Computed values

| formula | space group | case | functional | result | measured |
|---|---|---|---|---|---|
| C6H2Cl2O4 | P21/c | -2% biaxial strain in the (001) plane | HSE06+D3 | a-axis lattice constant 7.473 Å; b-axis lattice constant 5.336 Å; lattice constant c 10.48 Å; ρ 1.978 g/cm³; average nearest-neighbor distance 1.255 Å; shortest center-to-vertex distance in the C coordination polyhedron 1.225 Å | C6H2Cl2O4 (P21/c): a = 7.534 Å (single crystal, 100 K, single-crystal X-ray diffraction, on the paper's own axes) |
| KNaBeGeCl$_6$ | R3 | - | r²SCAN | cell volume per atom 28 Å³/atom | - |